Calculated properties

[PET-OMat-S (machine-learned potential)] NbIrPb (space group F-43m): bulk modulus = 159 GPa
[r2SCAN] tetragonal SrMnP (space group P4/nmm, no. 129), 4.5 GPa: density of states within about 0.2 eV of the Fermi level = 0.371 states/eV per atom, spin polarisation near the Fermi level = -45.07 %, largest spin moment on one atom = 2.062 μB, orbital moment of the most magnetic element = 0.021 μB
[r2SCAN] kawazulite (Bi2SeTe2): calculated smallest direct gap = 0.520 eV [expt.: band gap 0.29 eV (maximum of Bi2Te3-Bi2Se3 solid solutions, near this composition)]
[LDA] HgTe (space group P63/mmc): formation energy = 0.0 eV per atom [expt.: HgTe (F-43m): formation enthalpy -33.9 kJ/mol (298 K)]
[PBEsol] cubic BaCaScTiO6 (space group F-43m, no. 216): volume = 13 Å³ per atom
[optPBE-vdW] monoclinic Co3Pt2Cu (space group C2/m, no. 12): net magnetic moment = 1.0 μB per atom
[PBEsol] orthorhombic Ca3SnF2 (space group Cmcm, no. 63): formation energy = -2.3 eV per atom
[PBEsol] tetragonal MnCoGe (space group I4mm, no. 107): density of states within about 0.2 eV of the Fermi level = 0.752 states/eV per atom, mean Fermi velocity = 2.748 10⁵ m/s, spin polarisation near the Fermi level = -15.14 %, shear modulus (Hill average) = 58.46 GPa, elastic constant C12 = 112.0 GPa, elastic constant C13 = 164.2 GPa
[HISS] triclinic Mg2V2O7 (space group P-1, no. 2): volume = 12 Å³ per atom [expt.: volume 12.13 Å³/atom (diffraction)]
[r2SCAN] TiCoSi (space group P-62m): lattice constant a = 5.974 Å, lattice constant c = 3.704 Å, density = 5.869 g/cm³, mean distance to the nearest neighbour = 2.399 Å, shortest distance from Ti to its first shell of neighbours = 2.560 Å, longest distance from Ti to its first shell of neighbours = 3.060 Å
[SevenNet-l3i5 (machine-learned potential)] Sr2Ni2As2N (space group C2/m): lowest optical phonon at the zone centre (negative if imaginary) = 60.99 cm⁻¹
[r2SCAN+D3(BJ)] orthorhombic MgRuIn (space group Amm2, no. 38), -3.6% (001) biaxial strain: calculated band gap = 0.0 eV